Simulation summary

When tetragonal CrSn2 (I4/mcm) is calculated with DFT-r2SCAN (remark: doubtful: it includes the strain energy of another functional's geometry), the energy of formation is 0.30 eV per atom.
We ran MACE-MPA-0 (machine-learned potential) on trigonal Mo2CrTaN4 (P-3m1) and found that its volume is 9.9 Å³ per atom.
We ran r²SCAN+D3(BJ) on monoclinic C2H6N4Se2 (P21/c) (+1% biaxial strain in the (001) plane) and found that its longest distance from C to its first shell of neighbours is 1.484 Å.
When hexagonal Mo3VSe8 (P-6m2) is calculated with r²SCAN+rVV10, the net moment is 0.08 μB per atom.
We ran DD-RSH-CAM on monoclinic C4O2Se4 (P21/c) (-0.75% biaxial strain in the (010) plane) and found that its computed smallest direct gap is 4.625 eV.
When triclinic C3H6N8 (P-1) is calculated with HISS (remark: doubtful), the hole mass (harmonic mean over directions) is 2.675 m_e.
We ran DFT-PBEsol on trigonal BaRh2O6 (P-31m) and found that its energy of formation is -1.26 eV per atom.
When rhombohedral Pb3Hg2Se5 (R-3m) is calculated with DFT (LDA), the density of states within about 0.2 eV of the Fermi level is 0.057 states/eV per atom.
When rhombohedral SrPdBr6 (R-3) is calculated with PET-OMAD-S (machine-learned potential), the volume is 29.3 Å³ per atom.
We ran DFT-PBEsol on cubic CaLaAuGa (F-43m) and found that its energy of formation is -0.65 eV per atom.
When orthorhombic RhPt5 (Cmmm) is calculated with HSEsol (remark: without LO-TO splitting), the top optical phonon is 211 cm⁻¹.
We ran mTASK on orthorhombic CdHgS2 (Pna21) (+1.5% biaxial strain in the (001) plane, other dimensions held) and found that its computed smallest direct gap is 1.595 eV.
When trigonal CdS (P3121) is calculated with DFT-PBEsol (remark: doubtful), the mean distance to the nearest neighbour is 2.541 Å and the lattice constant a is 4.017 Å.
We ran MACE-MPA-0+D3(BJ) (machine-learned potential) on Bi3As5Te6 (Pm) (-1% biaxial strain in the (001) plane) and found that its volume is 28.3 Å³ per atom.
When ZrTi2Pt2NiGe3 (P1) (P1 order with 56% unlike pairs) is calculated with DFT-r2SCAN, the hole mass (harmonic mean over directions) is 0.659 m_e and the energy relative to the Cm order is -2.876 meV/atom.
When monoclinic In4GaSb2As3 (Cm) is calculated with DFT-HSE06, the computed smallest direct gap is 0.193 eV.
In the lab, unstrained Co (P63/mmc) shows a volume of 11.08 Å³/atom (diffraction). When alpha-Co (P63/mmc) (-1.6% uniaxial strain along [1-100]) is calculated with TM, the volume is 10.4 Å³ per atom.
When tetragonal K3Na2AuO2Te (P-4m2) is calculated with r²SCAN+D3(BJ)-ATM, the hole mass (harmonic mean over directions) is 1.490 m_e.
When tetragonal SnGe4S3Te2 (I4mm) is calculated with DFT (LDA) (remark: doubtful: it includes the strain energy of another functional's geometry), the energy of formation is -0.20 eV per atom.
We ran PET-OMAD-S (machine-learned potential) on hexagonal Pt2Zn4AlSi (P-6m2) and found that its energy of formation is -0.45 eV per atom.
We ran HSE12 on tetragonal Pd2Co3Pt2Ni (I-4m2) and found that its computed band gap is 0.00 eV.
We ran MACE-MPA-0 (machine-learned potential) on CdHg2Te3 (P-3m1) and found that its volume is 29.4 Å³ per atom.
We ran rev-vdW-DF2 on cubic Cs2RbRhO6 (Fm-3m) and found that its energy of formation is -0.93 eV per atom.
We ran DFT-HSE06 on orthorhombic Ta5VRhSb (Pmm2) and found that its volume is 17.2 Å³ per atom.